| Formula | Space group | Case | Method | Remark | Result | lab value |
|---|---|---|---|---|---|---|
| alpha-quartz silicon(IV) oxide | P3221 | - | HSE06@PBE | - | calculated smallest direct gap 7.986 eV | SiO2 (P42/mnm): optical gap = 8.75 eV (single crystal, 290 K, optical absorption threshold) |
| tetragonal ditantalum silicide | I4/mcm | substitutional As on the Si site, 25% As | GGA-PBEsol | - | density of states within about 0.4 eV of the Fermi level 0.623 states/eV per atom | - |
| cubic thorium monoarsenide | Fm-3m | - | GGA-PBEsol | - | density of states within about 0.4 eV of the Fermi level 0.571 states/eV per atom | - |
| elemental rhodium | - | (111) slab, about 11 Å thick, with Co for the outermost Rh | GGA-PBE | - | net magnetic moment 0.89 μB/atom | - |
| rhombohedral ordered ZnS0.5Se0.5 | R3m | (11-20)-oriented surface, 7.9 Å film | r²SCAN | - | ionization energy 6.20 eV | - |
| monoclinic In6Se5S | Cm | - | LDA | - | mean electron effective mass 0.07 m_e | - |
| trigonal Na2AgCu3Cl6 | P31m | - | GGA-PBEsol | - | mean electron effective mass 0.29 m_e | - |
| tetragonal K3PtO2 | P42/mnm | - | rev-vdW-DF2 | doubtful | density of states within about 0.4 eV of the Fermi level 0.744 states/eV per atom | - |
| rhombohedral dibismuth tritelluride | R-3m | free-standing 2D crystal, 1 layer | rev-vdW-DF2 | - | electron affinity 4.60 eV | Bi2Te3 (R-3m): electron affinity = 5.2 eV |
| GeSi5 | Imm2 | (100) surface, 7.8 Å film, hydrogen-capped | PET-OMat-S (machine-learned potential) | - | surface energy relative to the bulk and H2 molecules 0.112 J/m² | - |
| face-centered cubic palladium | - | substitutional Co, 1 in 27 | GGA-PBEsol | - | lattice constant a 3.864 Å; mean distance from the doped site to its 12 nearest neighbours 2.700 Å; change in volume per atom -0.673 % | - |
| trigonal ScYAlN3 | P3m1 | - | LDA | - | volume 11.0 Å³/atom | - |
| monoclinic ordered Hf0.5Ti0.5Ge0.5Si1.5 | C2 | (100)-oriented surface, 4.3 Å film | GGA-PBEsol | - | density of states within about 0.2 eV of the Fermi level 0.587 states/eV per atom | - |
| Zr2InC MAX phase | P63/mmc | substitutional Al on the In site, 1 in 8 | GGA-PBEsol | - | density of states within about 0.4 eV of the Fermi level 0.337 states/eV per atom | - |
| BeNi | - | (110) slab, about 11 Å thick | PBE+SOC | - | density of states within about 0.2 eV of the Fermi level 0.417 states/eV per atom | - |
| trigonal GaSc2N3 | P-3m1 | (10-10)-oriented surface, 10.9 Å film | GGA-PBE | - | ionization energy 4.33 eV | - |
| tetragonal Co2HfSi2 | I4/mmm | (100)-oriented surface, 7.5 Å film | WC | - | work function 4.43 eV | - |
| monoclinic ordered Mg0.8Zn0.1Cd0.1O | C2/m | - | GGA-PBEsol | - | density 4.508 g/cm³; mean distance to the nearest neighbour 2.085 Å; lattice constant a 5.231 Å; lattice constant b 15.19 Å; lattice constant c 5.231 Å; β of the conventional cell 109.4 ° | - |
| trigonal Mg2CdAg3 | P-3m1 | - | GGA-PBE | - | resistivity times mean free path, ρλ (in the basal plane) 10.37 10⁻¹⁶ Ω m²; resistivity times mean free path, ρλ (along c) 10.38 10⁻¹⁶ Ω m²; energy of mixing from MgAg and CdAg in the Pm-3m structure -13.20 meV/atom | - |
| orthorhombic ordered Ga0.2Al0.8P | Imm2 | neutral interstitial Ga, 30-atom cell, from the pure elements | PBEsol+D3 | doubtful: it includes the strain energy of another functional's geometry | formation energy 3.07 eV | - |
| face-centered cubic copper | - | (111)-oriented surface, 8.4 Å film | RPBE | - | density of states within about 0.2 eV of the Fermi level 0.340 states/eV per atom | - |
| c-boron monoarsenide | - | (110)-oriented surface, 15.2 Å film | r²SCAN | - | surface energy 1.59 J/m2 | - |
| CaF2 | Fm-3m | neutral Ca interstitial, 24-atom cell | HSE06@PBE | - | calculated widest gap near the Fermi level 8.043 eV; calculated gap between filled and empty levels 1.311 eV | undoped CaF2 (fluorite, Fm-3m): band gap = 12.0 eV |
| Al2O3 | - | (0001) film, about 9 Å thick | HSE | - | ionization energy 7.91 eV | - |
| monoclinic NbWSi4 | C2/m | (100)-oriented surface, 12.0 Å film | PET-MAD-S 1.6 (machine-learned potential) | - | surface energy 2.03 J/m2 | - |
| rhombohedral Li2NbBiO6 | R-3 | (11-20)-oriented surface, 5.3 Å film | GGA-PBE | - | ionization energy 6.74 eV | - |
| rhombohedral tetraaluminium tricarbide | - | (11-20)-oriented surface, 8.3 Å film | GGA-PBE | - | ionization energy 4.65 eV | - |
| hexagonal Fe6Sn3Si2Ge | P-6m2 | - | GGA-PBEsol | - | volume 15.0 Å³/atom | - |
| monoclinic NiAl5 | P2/m | (001)-oriented surface, 19.7 Å film | r²SCAN | - | calculated band gap 0.00 eV | - |
| rock-salt indium mononitride | Fm-3m | (001)-oriented surface, 9.3 Å film | LDA | - | density of states within about 0.2 eV of the Fermi level 0.181 states/eV per atom | - |
| LiBGeO4 | I-4 | (100) surface, 9.0 Å film | HSE | - | electron affinity 3.21 eV | - |
| orthorhombic monostrontium ruthenate | Cmcm | neutral Sr vacancy, 30-atom cell, from the pure elements | GGA-PBE | - | formation energy 4.98 eV | - |